## hexagonal SiO2 in P6_322, #182, under +3.38% shear between [11-20] and [1-100]
HSE results
calculated lowest direct band-gap energy E_dir: 7.335 eV
strain energy E_s: 1.849 meV/atom
shear stress σ_s: 1.269 GPa
measured: unstrained SiO2 (P42/mnm): optical gap 8.75 eV (single crystal, 290 K, optical absorption threshold)